{"compound": "tetragonal AgBO₂ (110)", "space_group": "I4̄2d, tetragonal", "system": "8.2 Å film", "method": "TASK", "electron affinity [eV]": 2.9}
{"compound": "MgCd₂Cl₆", "system": "2D form", "method": "hybrid DFT (HSE06)", "electron affinity [eV]": 3.3}
{"compound": "rhombohedral Sb₂SSe₂", "space_group": "R3m, rhombohedral", "system": "2D form, 3 layers", "method": "r2SCAN+rVV10", "remark": "doubtful", "electron affinity [eV]": 5.7}
{"compound": "Rh2O3(II)-type Ga₂O₃ (100)", "system": "11.0 Å film", "experimental value": "Ga2O3 (C2/m): electron affinity = 4 eV (single crystal, (100) face, photoemission spectroscopy)", "method": "r2SCAN+D3(BJ)", "electron affinity [eV]": 3.8}
{"compound": "Ge₂PtS₂Te₂", "system": "neutral missing Pt atom in a sheet, 35-atom cell", "method": "DFT (r2SCAN)", "electron affinity [eV]": 5.4}
{"compound": "Pt2Se3Te", "system": "sheet", "method": "DFT (LDA)", "electron affinity [eV]": 5.0}
{"compound": "rhombohedral NiGeO₃ (0001)", "space_group": "R3̄, rhombohedral", "system": "4.5 Å film", "method": "LDA+U+SOC", "electron affinity [eV]": 3.5}
{"compound": "Sc2Se3", "space_group": "P21/m", "system": "(010) surface, 5.7 Å film", "method": "DFT-PBEsol", "electron affinity [eV]": 4.3}